First-principles data

compound & symmetry & system & theory & remark & result & experimental value \\
\hline
Sr2SnBi2 & Immm & (121) surface & r2SCAN+rVV10 & - & E$_{vac}$ − E$_F$ 3.49 eV & - \\
tetragonal HfSr$_2$O$_4$ & No. 138 & - & DFT (r2SCAN) & - & E$_f$ -3.45 eV/atom & - \\
MnCr2O8 & Pnnm & temperature: 300 & r2SCAN+U & - & Γ$_{4ph}$/Γ$_{total}$ of heat-carrying phonons at 300 K (r2SCAN+U, BTE) 17.0 %; Λ$_{50}$ (r2SCAN+U phonon BTE, 300 K) 32.6 nm & - \\
tetragonal Au$_4$Ag$_2$Sr & No. 139 & - & Meep, on r2SCAN & - & wire grid polarizer contrast ratio at 193 nm 11.0 dB; TM transmittance of the wire-grid polarizer at 193 nm 23 % & - \\
monoclinic ZrPbTl$_2$Se$_4$ & No. 15 & - & r2SCAN+rVV10 & - & cell volume per atom 28.2 Å^3/atom & volume 27.93 Å³/atom (296 K, diffraction) \\
rhombohedral As$_2$Te$_2$Se & No. 166 & - & r2SCAN, of the electrons alone, at long wavelengths & - & Δn 2.167; optical index n 5.735 & - \\
monoclinic MoK$_2$O$_4$ & No. 12 & - & hybrid DFT (HSE06) & - & electronic contribution to the dielectric constant 2.48; minimum optical phonon frequency at q = 0 34 cm^-1; highest phonon frequency at Γ with the non-analytical term correction 937 cm^-1 & - \\
Ni2FeSbO6 & R3 & - & r2SCAN+U & - & crystallographic density D$_x$ 6.16 g/cm3; decomposition energy (negative if stable) 23 meV per atom & - \\
Hf3Si2 & P4/mbm & (221) surface & DFT (r2SCAN) & - & E$_{surf}$ 2.24 J/m2 & - \\
orthorhombic GaCa$_3$As$_3$ & No. 62 & - & DFT (r2SCAN) & - & maximum over directions of the r2SCAN lattice thermal conductivity (LTC) at 300 K 3.06 W/mK & - \\
monoclinic Nb$_{25}$Ba$_4$O$_{40}$ & No. 10 & - & r2SCAN, for the best-conducting or the mean polarisation & above a zero of ε1 at 0.65 eV that is too damped to count & energy of the lowest-lying plasmon mode for the most conducting or the mean polarization 12.99 eV & - \\
D022 Al$_3$Ta & No. 139 & - & DFT (r2SCAN) & - & rms Fermi velocity 3.47 10⁵ m/s; intraband plasma frequency for a-axis polarisation 1.88 eV; b-axis plasma frequency 1.88 eV; ħω_p,c 1.95 eV & - \\
tetragonal Al$_2$Pd$_3$ & No. 139 & - & DFT (r2SCAN) & - & shear modulus of elasticity 53 GPa; Young modulus 145 GPa & - \\
B2 GaCo & - & - & DFT (r2SCAN) & - & cell volume per atom 11.7 Å^3/atom & volume 11.98 Å³/atom (diffraction) \\
SrYAgS3 & Cmcm & - & hybrid DFT (HSE06) & - & calculated band gap 2.65 eV & - \\
AlSmO$_3$ perovskite & - & - & Boltzmann equation in r2SCAN & - & wave-like tunneling fraction of the lattice thermal conductivity at 300 K from the Boltzmann transport equation with r2SCAN 7.89 %; κ$_{ph}$ anisotropy ratio (max/min, 300 K, r2SCAN-BTE) 1.29; r2SCAN BTE phonon thermal conductivity κ$_{ph}$ in the direction of poorest heat conduction at 300 K 7.61 W/mK; mean phonon Γ/ω at 300 K (r2SCAN BTE) 1.91 %; isotropic average of the lattice thermal conductivity at 300 K at the r2SCAN level 8.64 W/mK & - \\
orthorhombic ZnNaSb$_2$ & No. 59 & - & r2SCAN+rVV10 & - & B$_0$ 32 GPa & - \\
tetragonal Nb$_4$TaSr$_2$O$_9$ & No. 123 & - & DFT (r2SCAN) & - & net magnetic moment μ 0.00 Bohr magnetons per atom & - \\
antifluorite Li$_2$O & - & - & r2SCAN+rVV10 & - & cell volume per atom 7.9 Å^3/atom & volume 8.26 Å³/atom (diffraction) \\
orthorhombic Rh$_2$Mo & No. 62 & (2 1 0) surface plane & DFT (r2SCAN) & - & E$_{surf}$ 2.79 J/m2 & - \\
hexagonal AlInO$_3$ & No. 194 & temperature: 300 & hybrid DFT (HSE06) & - & maximum directional lattice thermal conductivity κ$_{lat}$ at T = 300 K (BTE with HSE06 force constants) 28.78 W/mK; average isotopically pure lattice thermal conductivity at 300 K (BTE, HSE06) 27.40 W/mK; 4ph share of the total scattering rate of heat-carrying phonons at 300 K (HSE06 phonon BTE) 2.6 %; HSE06 BTE mean free path Λ$_{50}$ at 50% thermal conductivity accumulation at 300 K 93.5 nm; lattice contribution to the a-axis thermal conductivity at 300 K (HSE06 + BTE) 28.78 W/mK; lattice thermal conductivity along the b axis at 300 K from the Boltzmann transport equation with HSE06 28.78 W/mK & - \\
monoclinic ordered SnSe$_{0.5}$S$_{0.5}$ & No. 11 & temperature: 600, bands: hse06, carriers: holes, doping: 19 & AMSET without the carriers' screening of phonons (r2SCAN's bands fitted to HSE06's, with spin-orbit coupling) & - & fraction of hole scattering due to polar phonons in the pure crystal at 600 K 90 %; inverse hole lifetime due to polar phonons in the impurity-free crystal at 600 K 93.9 per ps; AMSET thermopower at 600 K for 10¹⁹ cm⁻³ hole doping 288 μV K⁻¹ & - \\
tetragonal MoIn$_2$O$_6$ & No. 136 & (2 1 1) surface plane & DFT (r2SCAN) & - & E$_{surf}$ 0.95 J/m2 & - \\
rhombohedral In$_2$Zn$_2$S$_5$ & No. 160 & - & optB86b-vdW & - & E$_f$ -0.65 eV/atom & - \\